Ir4 O15 Sr7 (P2$_1$) by r2SCAN → band gap E$_g$ neglecting spin-orbit coupling (r2SCAN) 0.36 eV
F6 K5 Rb1 (C2/m) by r2SCAN → band gap E$_g$ neglecting spin-orbit coupling (r2SCAN) 6.80 eV
C$_{12}$H$_{10}$Cl$_2$HgN$_4$ (P-1) by r2SCAN → band gap E$_g$ neglecting spin-orbit coupling (r2SCAN) 3.39 eV
Ge3 Si13 (P1) by r2SCAN → band gap E$_g$ neglecting spin-orbit coupling (r2SCAN) 0.75 eV
Cu1 Na1 S2 Sr1 (P2/c) by r2SCAN → band gap E$_g$ neglecting spin-orbit coupling (r2SCAN) 2.58 eV
NaH3Se2O6 (P21/c) by r2SCAN → band gap E$_g$ neglecting spin-orbit coupling (r2SCAN) 4.75 eV [expt.: optical gap 4.95 eV (α, single crystal, 293 K, optical absorption edge)]
Cu1 Na2 P1 (Cmcm) by r2SCAN → band gap E$_g$ neglecting spin-orbit coupling (r2SCAN) 0.82 eV
stannic sulfide (SnS$_2$) (I-42d) by r2SCAN → band gap E$_g$ neglecting spin-orbit coupling (r2SCAN) 2.18 eV [expt.: SnS2 (P-3m1): band gap 2.28 eV (single crystal, XPS and inverse photoemission)]
LiHfON (P4/mmm) by r2SCAN → band gap E$_g$ neglecting spin-orbit coupling (r2SCAN) 0.21 eV
As1 Ca1 Cd1 H1 (R-3m) by r2SCAN → band gap E$_g$ neglecting spin-orbit coupling (r2SCAN) 1.30 eV
K3 O4 Pa1 (P2/c) by r2SCAN → band gap E$_g$ neglecting spin-orbit coupling (r2SCAN) 3.67 eV
Ba1 Br8 Pb2 Sn1 (P2/m) by r2SCAN → band gap E$_g$ neglecting spin-orbit coupling (r2SCAN) 2.51 eV